{"formula": "IrBe2", "sg": "Pnma", "xc": "PBE", "ρ_calc [g cm⁻³]": 11.54, "ΔE vs. competing phases [meV/atom]": -74, "cohesive energy per atom [eV/atom]": 5.49, "DOS at E_F [per eV per atom]": 0.30}
{"formula": "KCdP₇", "sg": "P321, trigonal", "xc": "r²SCAN", "ρ_calc [g cm⁻³]": 2.47, "ΔE vs. competing phases [meV/atom]": 25, "cohesive energy per atom [eV/atom]": 3.10}
{"formula": "K9Mn2N6", "sg": "P-62m", "xc": "r²SCAN", "highest magnetic moment on any atom [μ_B]": 0.41}
{"formula": "KTaS₃", "sg": "Cmc2₁, orthorhombic", "xc": "r²SCAN", "formation energy per atom [eV/atom]": -1.30}
{"formula": "RbAuTe2", "sg": "P4/mbm", "xc": "HSE06", "calculated lowest direct bandgap [eV]": 1.74}
{"formula": "TmPdZn", "sg": "P-62m", "xc": "PBE", "ρ_calc [g cm⁻³]": 9.79, "ΔE vs. competing phases [meV/atom]": 8, "DOS at E_F [per eV per atom]": 0.71}
{"formula": "Lu2CoMnO6", "sg": "P21/c", "xc": "r²SCAN+U", "net magnetization [Bohr magnetons per atom]": 0.60, "experiment": "saturation moment per atom = 0.6 μB (monoclinic double perovskite, ceramic, in a saturating field, 0.5 K, pulsed-field extraction magnetometry)"}
{"formula": "TiNbS2", "sg": "Pmm2", "case": "no spin", "xc": "r²SCAN", "V/N [Å3/atom]": 15.2}
{"formula": "SrCaAt₄", "sg": "P2/m, monoclinic", "xc": "r²SCAN+rVV10", "net magnetization [Bohr magnetons per atom]": 0.00}
{"formula": "SrRh₂As₂", "sg": "I4/mmm, tetragonal", "xc": "r²SCAN+rVV10", "V/N [Å3/atom]": 19.6}
{"formula": "LaZr₄Zn₈", "sg": "P6/mmm, hexagonal", "xc": "r²SCAN", "ρ_calc [g cm⁻³]": 7.16, "cohesive energy per atom [eV/atom]": 3.27, "DOS at E_F [per eV per atom]": 0.64}
{"formula": "LaSI", "sg": "Cmcm, orthorhombic", "xc": "PBE", "ρ_calc [g cm⁻³]": 3.54, "cohesive energy per atom [eV/atom]": 4.79, "experiment": "LaSI (orthorhombic, Pbca): density = 5.18 g/cm³ (X-ray density)"}
{"formula": "Sr₄Co₄O₁₁", "sg": "R-3m, rhombohedral", "xc": "r²SCAN+U", "highest magnetic moment on any atom [μ_B]": 2.89, "saturation magnetic polarisation J_s [T]": 0.28, "energy gain of the FM state over the most stable alternative spin configuration [meV per magnetic atom]": -67}
{"formula": "Mn2CrTaO6", "sg": "R3", "xc": "PBE+U", "highest magnetic moment on any atom [μ_B]": 4.19, "saturation magnetic polarisation J_s [T]": 0.00, "energy gain of the FM state over the most stable alternative spin configuration [meV per magnetic atom]": -32}
{"formula": "GdBiSe₃", "sg": "Pnma, orthorhombic", "xc": "r²SCAN+rVV10", "ρ_calc [g cm⁻³]": 7.18, "ΔE vs. competing phases [meV/atom]": 102, "cohesive energy per atom [eV/atom]": 4.19}
{"formula": "MgCoFe₄O₈", "sg": "R3m, rhombohedral", "xc": "spin-polarised G₀W₀@HSE06", "energy of the lowest unoccupied d state relative to the CBM (G0W0 on HSE06) [eV]": 0.00}
{"formula": "KTcO(AsO₄)", "sg": "C2/c, monoclinic", "xc": "r²SCAN", "net magnetization [Bohr magnetons per atom]": 0.00}
{"formula": "Ba₃In₂Sn₂", "sg": "Immm, orthorhombic", "xc": "r²SCAN", "ρ_calc [g cm⁻³]": 5.42, "ΔE vs. competing phases [meV/atom]": 18, "cohesive energy per atom [eV/atom]": 3.24, "DOS at E_F [per eV per atom]": 0.35}
{"formula": "Li₃AuO₃", "sg": "C2/m, monoclinic", "xc": "DD-r²SCANH with spin-orbit coupling", "smallest vertical gap relative to the band gap E_g, both from DD-r2SCANH [eV]": 0.09}
{"formula": "HfPtAl", "sg": "Pnma, orthorhombic", "xc": "PBE", "V/N [Å3/atom]": 17.7}
{"formula": "LiNiWCl6", "sg": "P2221", "xc": "r²SCAN+U+rVV10", "highest magnetic moment on any atom [μ_B]": 1.93, "saturation magnetic polarisation J_s [T]": 0.29}
{"formula": "Y₂MnS₄", "sg": "Cmc2₁, orthorhombic", "xc": "r²SCAN+rVV10", "net magnetization [Bohr magnetons per atom]": 0.00}
{"formula": "CsLiO", "sg": "P2₁/m, monoclinic", "xc": "r²SCAN+rVV10", "calculated lowest direct bandgap [eV]": 3.18}
{"formula": "Sr₂CaBr₆", "sg": "Pnnm, orthorhombic", "xc": "HSE06", "calculated electronic band gap [eV]": 5.82}
{"formula": "CsSn₆", "sg": "Fm-3, cubic", "xc": "r²SCAN", "V/N [Å3/atom]": 49.4}
{"formula": "PON", "sg": "I212121", "xc": "r²SCAN+rVV10", "net magnetization [Bohr magnetons per atom]": 0.00}
{"formula": "NaCa₂Pd₃As₃", "sg": "P-6m2, hexagonal", "xc": "r²SCAN", "bulk elastic modulus [GPa]": 56}
{"formula": "Lu₃NiO₆", "sg": "Cmc2₁, orthorhombic", "xc": "r²SCAN+U", "ρ_calc [g cm⁻³]": 9.08, "ΔE vs. competing phases [meV/atom]": 75}
{"formula": "GdAgZnP₂", "sg": "P3m1, trigonal", "xc": "r²SCAN", "bulk elastic modulus [GPa]": 88}
{"formula": "CsSc2AsS2", "sg": "P-3m1", "xc": "r²SCAN+rVV10", "formation energy per atom [eV/atom]": -1.87}
{"formula": "Rb₂CoMnO₄", "sg": "I-4, tetragonal", "xc": "r²SCAN", "V/N [Å3/atom]": 16.0}
{"formula": "LiIn₂AlCl₆", "sg": "P-3m1, trigonal", "xc": "r²SCAN+rVV10", "V/N [Å3/atom]": 23.9}